Mn4Co5Ni (P4/mmm) by DFT (r2SCAN) -> volume 11.5 Å³/atom
Ti2Co3NiGe4 (C222, no. 21) by hybrid DFT (HSE06) -> volume 13.5 Å³/atom
beta-plumbic oxide by N12 -> volume 14.1 Å³/atom; vs experiment: volume 13.88 Å³/atom (diffraction)
SnZnSSe (R3m) by rev-vdW-DF2 -> volume 26.1 Å³/atom